Simulation summary

With r²SCAN, we obtain for a (001) slab of Sc$_5$Bi$_4$Se (~15 Å thick, indexed on the ordered crystal's axes, outermost Bi replaced by As) a D(E) averaged from about 0.2 eV below to about 0.2 eV above E$_F$ of 0.308 states/eV per atom.
Calculations on a neutral Ni vacancy in Na2NiO2 [Cmc21] (30-atom cell) with r²SCAN yield a cell spin magnetic moment of 2 Bohr magnetons and a largest local magnetic moment (spin contribution) of 0.551 Bohr magnetons.
Calculations on CaCu2Si [R-3m] with GGA-PBEsol yield a lowest zone-center optical phonon frequency (negative if imaginary) of 107.6 cm⁻¹.
Calculations on a (001) slab of SrSnF$_6$ [Fm-3m] (thickness t = 17.5 Å) with PBEsol+D3(BJ) yield a VBM depth below vacuum of 8.90 eV.
Calculations on Zr$_3$Se$_2$ [Fmmm] with GFN1-xTB (tight binding) (remark: doubtful: it relaxed to a cell whose proportions differ from the given one's by over 8%) yield a D(E) averaged from about 0.4 eV below to about 0.4 eV above E$_F$ of 3.508 states/eV per atom.
Calculations on a (100) slab of TaNbW$_6$ [Imm2] (thickness t = 7.9 Å) with GGA-PBEsol yield a γ$_{surf}$ of 4.09 J m⁻².
With MS-PBEl, we obtain for As on the O site ($\mathrm{As_{O}}$) (site 1 of 5) in Ba$_2$TiSnO$_6$ [Pmm2] (1 in every 24 substituted) (remark: doubtful: it includes the strain energy of another functional's geometry) a ΔE$_{sub}$ of 7.60 eV.
Calculations on a neutral Te interstitial in Mo2S3Te [P2/m] (24-atom cell) with rVV10 (remark: doubtful: the cell, or its vacuum, may be too small for this result) yield a calculated energy separation between the highest filled and lowest empty states of 0.000 eV.
With r²SCAN, we obtain for Ta$_8$Nb$_5$ [P-1] a V/N of 18.0 Å³ per atom.
With HSE06+D3(BJ), we obtain for a freestanding sheet of NiTeS [P3m1] (4 ML) a D(E) averaged from about 0.2 eV below to about 0.2 eV above E$_F$ of 0.330 states/eV per atom.
When KOsF6 (R-3) is measured, the volume is 15.14 Å³/atom (diffraction). With vdW-DF-C09, we obtain for potassium hexafluoroosmate(V) (KOsF$_6$) [R-3] a V/N of 14.3 Å³ per atom.
Calculations on a neutral Rh-on-Nb antisite defect ($\mathrm{Rh_{Nb}}$) (site 5 of 5) in TaNb$_{14}$Rh [P4/mmm] (periodic cell with 32 atoms) with HISS yield a D(E) averaged from about 0.4 eV below to about 0.4 eV above E$_F$ of 0.846 states/eV per atom.
Calculations on Pd$_7$Sn$_7$Pb [Pm] with PET-MAD-S 1.6 (machine-learned potential) yield a polycrystalline transverse sound velocity of 1.710 km s⁻¹ and a θ$_D$ from elastic constants of 209.2 K.
Calculations on S on the F site ($\mathrm{S_{F}}$) in BaSrAg$_2$Te$_2$F$_2$ [P4mm] (1 in every 8 substituted) with BEEF-vdW (remark: doubtful: it includes the strain energy of another functional's geometry) yield a ΔE$_{sub}$ of 4.52 eV.
Calculations on the (001) surface of Co8Ga [I4/mmm] (5.2 Å film) with HISS (remark: doubtful: it includes the strain energy of another functional's geometry) yield a γ$_{surf}$ of 1.27 J m⁻².
With HSE, we obtain for Au on the Ag site ($\mathrm{Au_{Ag}}$) (site 3 of 3) in Ag$_3$Cu [P4/nmm] (1 in every 24 substituted) a ΔE$_{sub}$ of -0.29 eV.
Calculations on Sc on the Nb site ($\mathrm{Sc_{Nb}}$) in niobium monoxide (NbO) [Pm-3m] (1 in every 12 substituted) with HSE yield a D(E) averaged from about 0.4 eV below to about 0.4 eV above E$_F$ of 0.211 states/eV per atom.
Calculations on Mg2ZnS2Se [Cmc21] with SCAN+rVV10 yield a calculated smallest valence-to-conduction band gap at the same k-point of 3.252 eV.
With HSEsol, we obtain for a sheet of Ni5SiSe2 [I4/mmm] (1 layer) a calculated E$_g$ of 0.00 eV.
With PBEsol0, we obtain for a neutral Ra vacancy in RaB2SnO6 [R-3] (40-atom cell) a calculated largest E$_g$ near the Fermi energy of 4.848 eV, a cell spin magnetic moment of 2 Bohr magnetons and a largest local magnetic moment (spin contribution) of 0.150 Bohr magnetons.
With PET-MAD-S 1.6 (machine-learned potential), we obtain for AgCd$_2$BSe$_4$ [I-4] a shear modulus (VRH average) of 21.17 GPa, an isotropic Young's modulus in the Voigt–Reuss–Hill (VRH) scheme of 56.85 GPa, a c$_{11}$ of 80.53 GPa, a c$_{12}$ of 50.69 GPa, a c$_{13}$ of 50.44 GPa and a c$_{33}$ of 77.55 GPa.
Calculations on the neutral H interstitial ($\mathrm{H_{i}}$) in CaRh$_6$As$_4$ [P-6m2] (33 atoms per supercell, pure elements as reference) with rev-vdW-DF2 (remark: doubtful: it includes the strain energy of another functional's geometry) yield a formation energy E$_f$ of 0.71 eV.
Calculations on Ge on the In site ($\mathrm{Ge_{In}}$) in BaCa$_2$Mg$_2$In$_2$ [R-3m] (1 in every 8 substituted) with vdW-DF-C09 (remark: doubtful: it includes the strain energy of another functional's geometry) yield a ΔE$_{sub}$ of -0.55 eV.
With r²SCAN, we obtain for Mn on the Cu site ($\mathrm{Mn_{Cu}}$) in Cu$_2$ZnGaTe$_4$ [I-42m] (1 in every 8 substituted) a ΔE$_{sub}$ of -0.93 eV.
Calculations on Ag$_5$Se$_2$S [Imm2] with GGA-PBEsol (remark: without LO-TO splitting) yield a top zone-centre optical mode of 255 cm⁻¹.
With HSE, we obtain for TiGaF$_5$ [C2/c] a calculated largest E$_g$ near the Fermi energy of 2.651 eV and a calculated energy separation between the highest filled and lowest empty states of 2.651 eV.
With r²SCAN, we obtain for Cd$_3$Hg$_3$S$_5$Te [P3m1] a unit-cell edge length a of 4.251 Å and a c-axis length of 20.85 Å.
Calculations on Li substituting for Pd in Ba8Pd3Cu [R-3m] (1 in 6) with r2SCAN+D3(BJ)-ATM yield a D(E) averaged from about 0.4 eV below to about 0.4 eV above E$_F$ of 0.861 states/eV per atom.
Calculations on N on the Se site ($\mathrm{N_{Se}}$) (next to 3 Mg and 3 Sc) in MgScSe$_2$ [P-3m1] (1 in every 18 substituted) with r2SCAN+D3(BJ)-ATM+SOC (remark: doubtful: it includes the strain energy of another functional's geometry) yield a ΔE$_{sub}$ of 0.66 eV.
Calculations on V$_4$N [Pm-3m] with HISS yield a V/N of 11.5 Å³ per atom.
Calculations on HfZrV$_4$ [F-43m] with HSE yield a D(E) averaged from about 0.4 eV below to about 0.4 eV above E$_F$ of 1.633 states/eV per atom.
Measurements on undoped TiO2 (I41/amd) find an optical gap of 3.2 eV (the edge, not the first allowed direct transition, at room temperature, by optical absorption). With GW (G0W0 from r2SCAN), we obtain for Se substituting for O in anatase TiO2 [I41/amd] (1 in 20) a calculated largest E$_g$ near the Fermi energy of 2.600 eV and a calculated energy separation between the highest filled and lowest empty states of 2.600 eV.